When PbGe3 [I-42d] is calculated with LDA, the density of states within about 0.4 eV of the Fermi energy is 0.117 states/eV per atom. We ran MS-PBEl on CuSi [Immm, no. 71] and found that its average volume per atom is 13.8 Å³ per atom. When ordered YSi$_{0.5}$Ge$_{1.5}$ [C222$_1$, no. 20] is calculated with PET-OMAD-S (machine-learned potential), the transverse wave speed c$_T$ in a polycrystalline solid is 2.034 km s⁻¹ and the Debye characteristic temperature from elastic data is 249.1 K. When Cs$_2$KNaOI$_2$ [Immm, no. 71] is calculated with r2SCAN, the relative permittivity ε$_r$ (electronic contribution, averaged over directions) is 2.977 and the directionally averaged long-wavelength refractive index is 1.725. When LiYNiSi [F$\bar{4}$3m, no. 216] is calculated with AM05, the average volume per atom is 14.6 Å³ per atom. When Ti$_2$Rh [I4/mmm, no. 139] is calculated with r2SCAN, the lattice parameter a is 3.050 Å, the unit cell dimension c is 9.808 Å, the density is 7.232 g/cm^3, the mean distance to the closest neighbouring atom is 2.676 Å, the shortest center-to-vertex distance in the Ti coordination polyhedron is 2.676 Å and the d$_{max}$ from Ti to its first coordination shell is 3.319 Å. Experiment gives it a = 3.078, c = 9.882 Å (MoSi2 type). Experiment gives Ti2Rh (phase not stated) a density of 6.76 g/cm³. We ran vdW-DF-C09 on 2H-SnS$_2$ [P$\bar{3}$m1, no. 164] (+1.5% shear, axes [11$\bar{2}$0] and [1$\bar{1}$00]) and found that its calculated band gap E$_g$ is 0.79 eV. Measurements on unstrained SnS2 (2H polytype, hexagonal layered, P-3m1) find a band gap of 2.25 eV (single crystal, 300 K, FTIR optical absorption). We ran r²SCAN+D4 on Mg2SiO4 [Fd-3m] (+1% biaxial strain in the (110) plane) (remark: without LO-TO splitting) and found that its ω$_{max}$(Γ) is 827 cm⁻¹. Experimentally, unstrained Mg2SiO4 (spinel, Fd-3m) has a highest zone-centre phonon of 837 cm⁻¹ (powder, micro-Raman). When Ca4N2ClI [R-3m] is calculated with LDA, the average volume per atom is 19.7 Å³ per atom. When NaAlTe$_2$ [P$\bar{3}$m1, no. 164] is calculated with PBEsol, the softest optical mode frequency at q = 0 (negative if unstable) is 85.46 cm⁻¹, the average lattice thermal conductivity at 300 K is 2.366 W m-1 K-1, the lattice thermal conductivity κ$_⊥$ (normal to c) at 300 K is 2.899 W m-1 K-1, the c-axis κ$_{lat}$ at 300 K is 1.301 W m-1 K-1 and the lattice thermal conductivity (κ$_{xx}$ + κ$_{yy}$ + κ$_{zz}$)/3 at 300 K with one isotope per element is 2.399 W m-1 K-1. When In$_3$GaSe$_2$S$_2$ [Cm, no. 8] (under 3 GPa) is calculated with HSE06+D3(BJ), the average volume per atom is 21.4 Å³ per atom. When Cs$_4$NaLi$_3$Se$_4$ [I$\bar{4}$2m, no. 121] is calculated with PBEsol, the reciprocal of the direction-averaged inverse hole effective mass is 0.974 m_e, the Hill shear modulus is 11.75 GPa, the aggregate Young's modulus Y (VRH) is 29.59 GPa, the Γ-point frequency of the computational cell's topmost phonon branch is 322.6 cm⁻¹, the alloy formation enthalpy from the P4/nmm parent compounds CsNaSe and CsLiSe is 11.15 meV/atom and the ν$_H$ is 0.259. We ran r2SCAN on Ca$_2$ZnO$_3$ [Cc, no. 9] (remark: without LO-TO splitting) and found that its ω$_{max}$(Γ) is 515 cm⁻¹. When ScSe [F$\bar{4}$3m, no. 216] is calculated with r2SCAN, the density of states within about 0.2 eV of the Fermi energy is 0.610 states/eV per atom, the mean magnitude of the group velocity on the Fermi surface is 4.449 10⁵ m/s, the orientationally averaged unscreened plasma frequency is 3.485 eV, the orientation-averaged ρλ product is 18.62 10⁻¹⁶ Ω m² and the relative energy E$_{rel}$ (reference: P63/mmc structure) is 366.0 meV/atom. When Ba$_2$CaAl$_2$As$_4$ [C2/m, no. 12] is calculated with HSE03, the calculated band gap E$_g$ is 0.73 eV. We ran HSE06 on SrPdPt$_2$O$_6$ [Cmmm, no. 65] and found that its calculated band gap E$_g$ is 1.63 eV. We ran PBEsol on K$_2$CdF$_6$ [Fm$\bar{3}$m, no. 225] (cell parameters taken from Rb$_2$CdF$_6$) (remark: doubtful: a missing or small moment may come from starting with too little spin, or none) and found that its density of states within about 0.2 eV of the Fermi energy is 0.987 states/eV per atom. We ran PBEsol on Sc$_4$HfAg [P4/mmm, no. 123] and found that its softest optical mode frequency at q = 0 (negative if unstable) is 53.98 cm⁻¹, its phonon contribution to the basal-plane electrical resistivity at 300 K is 76.84 μΩ·cm, its 300 K lattice-scattering resistivity along c is 149.5 μΩ·cm, its electron-phonon interaction constant lambda is 0.750 and its electronic mean free path ℓ at 300 K is 1.820 nm. When TaVWRu [P4mm, no. 99] (-4.5% [110] uniaxial strain, lateral dimensions fixed) is calculated with PBEsol, the softest optical mode frequency at q = 0 (negative if unstable) is 120.9 cm⁻¹. We ran MACE-MPA-0 (machine-learned potential) on AuLi2PSe4 [I-42m] and found that its heat of formation is -0.50 eV/atom. When Mg$_3$Cd$_3$Se$_5$Te [P3m1, no. 156] (-2.4% [0001] uniaxial strain, lateral dimensions fixed) is calculated with HSE06, the softest optical mode frequency at q = 0 (negative if unstable) is 22.32 cm⁻¹. We ran r2SCAN on HfNiGe$_2$ [P4/nmm, no. 129] and found that its softest optical mode frequency at q = 0 (negative if unstable) is 88.74 cm⁻¹. When ordered Sc$_2$In$_{0.5}$Al$_{0.5}$ [P$\bar{6}$m2, no. 187] is calculated with r²SCAN+SOC, the density of states within about 0.2 eV of the Fermi energy is 1.259 states/eV per atom. We ran BEEF-vdW on Mg$_3$Pd$_4$Al$_2$ [P$\bar{3}$m1, no. 164] and found that its average volume per atom is 16.1 Å³ per atom.